First-principles data

According to PET-MAD-S 1.6 (machine-learned potential), NaCl-type BiLa (on the lattice of LaSb) has an incompressibility of 45 GPa. As measured, BiLa (rock salt (B1), Fm-3m) has a bulk modulus of 52 GPa (powder, high-pressure synchrotron XRD).
According to optB88-vdW, hafnium sulfide (HfS2) (P-3m1, #164) (on the lattice of HfSe2) has a Hill shear modulus of 15.58 GPa, a Hill Young's modulus E_H of 34.65 GPa, an elastic stiffness constant C11 of 107.5 GPa, an elastic stiffness constant C12 of 12.48 GPa and an elastic stiffness constant C13 of -2.56 GPa.
According to DFT (PBEsol), palladium arsenide (PdAs2) (Pa-3, #205) has a volume of 17.9 Å^3/atom. In the lab, PdAs2 (Pa-3) shows a volume of 17.87 Å³/atom (diffraction).
At the DFT (PBE) level, chalcopyrite CuGaS2 shows a computed E_g^dir of 0.679 eV. In the lab, it shows a band gap of 2.33 eV.
At the B3LYP level, lithium silver bromide (Li4AgBr5) (I4/mmm, #139) (at 1 GPa) shows a computed band gap of 3.35 eV.
At the DFT-LDA level, strontium nickel tungsten oxide (Sr2NiWO6) (P4/mcc, #124) (remark: not the ground state) shows a spin polarization near the Fermi level of -30.70 % and a highest spin moment of any atom of 0.886 μ_B. Experiment gives Sr2NiWO6 (tetragonal B-site ordered double perovskite, I4/m) an ordered moment of 1.9 μB (for Ni, 1.5 K, neutron powder diffraction).
At the DFT (PBEsol) level, CN3Nb3Ti (P4/mmm, #123) (-1% biaxial strain in the (001) plane) (remark: doubtful: the k-mesh, or the interpolation on it, may be too coarse) shows a density of states within about 0.2 eV of the Fermi energy of 0.460 states/eV per atom.
At the DFT (PBE) level, cadmium zinc oxide (CdZnO2) (Pmc21, #26) (+0.5% uniaxial strain along [100]) (remark: doubtful: the gap is so narrow that the bands may be crossed or inverted) shows a computed band gap of 0.09 eV.